With MACE-MPA-0 (machine-learned potential), we obtain for Zr₂S₃Se [#44] a compression modulus of 29 GPa.

With PET-MAD-S 1.6 (machine-learned potential), we obtain for InGa₂P₃ [#156] a compression modulus of 73 GPa.

With MACE-MPA-0 (machine-learned potential), we obtain for PtCuAl [#156] a compression modulus of 148 GPa.

With PET-OMAD-S (machine-learned potential), we obtain for TaNbC₂ [#174] a compression modulus of 267 GPa.

Calculations on fcc copper with EAM (force field) yield a compression modulus of 138 GPa. Experimentally, it has a bulk modulus of 137.1 GPa (300 K, ultrasonic pulse-echo).

Calculations on Laves phase CsBi₂ [#227] (using the RbBi₂ cell parameters) with DFT (PBEsol) yield a compression modulus of 36 GPa.

With vdW-DF, we obtain for Rb₂PtH₆ [#225] (using the Cs₂PtH₆ cell parameters) a compression modulus of 7 GPa.

With PET-OMat-S (machine-learned potential), we obtain for IrCoSi₂ [#123] (remark: doubtful: it relaxed to a cell whose proportions differ from the given one's by over 8%) a compression modulus of 218 GPa.